Simulation summary

Tl2Hg3S4 in C2/c was studied in r²SCAN+D3, where its cell length a equals 11.583 Å, its unit-cell edge length b equals 6.729 Å, its unit-cell parameter c equals 13.071 Å and its β angle equals 114.75 degrees.
monoclinic samaria in C2/m was studied in PBE+D3, where its cell length a equals 14.241 Å, its unit-cell edge length b equals 3.612 Å, its unit-cell parameter c equals 8.856 Å and its β angle equals 100.02 degrees. In experiments on it, a = 14.16, b = 3.621, c = 8.84 Å (powder X-ray diffraction, on the paper's own axes).
cubic magnesium stannide was studied in r²SCAN+D3, where its cell length a equals 6.716 Å. As measured, it has a = 6.76 Å (cF12).
Within DFT (PBEsol), vysotskite (palladium sulfide) is found to have a cell length a of 6.403 Å and a unit-cell parameter c of 6.579 Å. Measurements on it find a = 6.43, c = 6.63 Å (tetragonal).